DFT results

r²SCAN predicts that the CoMoP (012) surface (space group #62) has a surface energy γ of 2.4 J m⁻².
As measured, MgMoO4 (C2/m) has a band gap of 4.97 eV (single crystal, optical absorption edge). HSE gives MgMoO4 (space group P-1) a calculated smallest direct band-gap energy Eg,dir of 4.04 eV.
HSE gives ordered PbSe0.75S0.25 (space group #123) a calculated band gap Eg of 0.7 eV.
AFQMC on cohesion (against r2SCAN) predicts that BaSr2(AsO4)2 (space group R-3m) has a ΔE_coh (AFQMC − DFT) of 0.00 eV atom⁻¹.
the RPA on formation and cohesion (on r2SCAN's orbitals) gives B2CaO6Sn (space group #148) a cohesive energy in the random-phase approximation of 5.76 eV atom⁻¹.
HSE gives sodium iodate (space group #62) a calculated band gap Eg of 5.1 eV.
r²SCAN predicts that strontium orthoplumbate (space group #55) has a r2SCAN full-QHA average linear CTE at 300 K of 12.0 10⁻⁶/K and an absolute ratio of negative- to positive-Grüneisen mode contributions to thermal expansion at 300 K, calculated with r²SCAN of 0.00 %.
r2SCAN+rVV10 predicts that cesium magnesium tribromide (space group #194) has a bulk elastic modulus of 18 GPa.
the relaxation of a second structure type (r2SCAN) predicts that WZ indium(III) phosphide has a calculated KS band gap in the NaCl structure of 0.00 eV.
r²SCAN predicts that AgLi2P (space group #194) has a bulk elastic modulus of 55 GPa.
r2SCAN+U gives sigma-Ni2P2O7 (space group P21/c) an energy by which the lowest altermagnetic ordering is favored over its best non-AM competitor of -3.1 meV per magnetic atom.
diffusion Monte Carlo on cohesion (with LDA's fixed nodes, against r2SCAN) gives CsS4Sb2 (space group #2) a cohesive energy correction ΔE_coh from diffusion quantum Monte Carlo of 0.05 eV atom⁻¹.